{"formula": "TaSnS2", "sg": "P63/mmc", "case": "neutral Ta vacancy, 32-atom cell, from the pure elements", "xc": "r2SCAN", "remark": "doubtful: it includes the strain energy of another functional's geometry", "energy of formation [eV]": 4.58}
{"formula": "ordered Ge₀.₅Si₀.₅O₂", "sg": "C222₁, no. 20", "case": "N_{O} (site 1 of 2), doped with 6.25% nitrogen", "xc": "PBE", "unit cell dimension a [angstrom]": 7.238, "cell length b [angstrom]": 7.209, "c-axis length [angstrom]": 7.082, "average of the 2 shortest interatomic distances from the doping site [angstrom]": 1.780, "change in cell volume per atom [%]": 0.615}
{"formula": "Nb3Sn", "sg": "Pm-3m", "xc": "PBEsol", "volume [A^3/atom]": 18.1, "measured": "Nb3Sn (Pm-3n): volume 18.42 Å³/atom (diffraction)"}
{"formula": "SnGeTeSe", "case": "sheet", "xc": "PBE", "remark": "doubtful", "conduction band minimum below the vacuum level [eV]": 3.33}
{"formula": "CdCl₂", "sg": "R3̄m, no. 166", "case": "sheet, 1 layer thick", "xc": "PBEsol+D3(BJ)", "remark": "doubtful: it includes the strain energy of another functional's geometry", "E_form [eV per atom]": -1.11}
{"formula": "CaSi", "case": "(001) film, ca. 10 Å thick, outermost calcium exchanged for yttrium", "xc": "PBE", "remark": "doubtful", "E_vac − E_F [eV]": 2.90}
{"formula": "W2SSe3", "sg": "P2/m", "case": "sheet, 2 layers", "xc": "PBE0@PBE", "computed band-gap energy [eV]": 2.33}
{"formula": "AgCuNiSn(100) surface", "sg": "Pmn2₁, no. 31", "case": "d_slab = 8.9 Å", "xc": "r2SCAN", "E_vac − E_F [eV]": 4.54}
{"formula": "TiTa₂Nb₂N₅", "sg": "C2/m, no. 12", "xc": "PBEsol", "unit cell dimension a [angstrom]": 9.765, "cell length b [angstrom]": 4.317, "c-axis length [angstrom]": 6.873, "conventional unit-cell parameter β [degrees]": 134.7}
{"formula": "fcc Ag", "xc": "WC", "electronic DOS in a window of about ±0.4 eV centered on the Fermi energy [states/eV per atom]": 0.278}
{"formula": "CrSi₂(110) surface", "sg": "I4/mmm, no. 139", "case": "d_slab = 6.5 Å", "xc": "r2SCAN", "remark": "doubtful", "electronic DOS in a window of about ±0.2 eV centered on the Fermi energy [states/eV per atom]": 0.819}
{"formula": "PbSiN₂", "sg": "P3m1, no. 156", "case": "sheet, 1 layer thick", "xc": "PBE+D3", "remark": "doubtful", "conduction band minimum below the vacuum level [eV]": 4.62}
{"formula": "ordered Ge₀.₁Si₀.₉", "sg": "I4̄, no. 82", "case": "Al_{Ge}, 1/4 substitution", "xc": "SCAN", "remark": "doubtful: the k-points may have missed a band edge, or a crossing of bands", "computed widest gap in the density of states around E_F [eV]": 0.846, "computed E_gap (HOMO-LUMO) [eV]": 0.000}
{"formula": "TiGeO₄(010) surface", "sg": "Cmmm, no. 65", "case": "d_slab = 12.9 Å", "xc": "r2SCAN", "surface energy σ [J m⁻²]": 1.07}
{"formula": "Ba2CoWO6", "sg": "Fm-3m", "case": "Mg substituting for Co, 1 in 4", "xc": "PBEsol", "total magnetization of the cell [μ_B]": 9.002, "largest atomic spin magnetic moment [μ_B]": 2.592}
{"formula": "ordered GeS₀.₅Se₀.₅", "case": "Al_{Ge} (next to 2 S and 1 Se) in a sheet, doped with 25% aluminum", "xc": "PBE", "remark": "doubtful: the moment doesn't fit the electron count, so bands are partly filled on this k-mesh", "total magnetization of the cell [μ_B]": 0.880, "largest atomic spin magnetic moment [μ_B]": 0.196}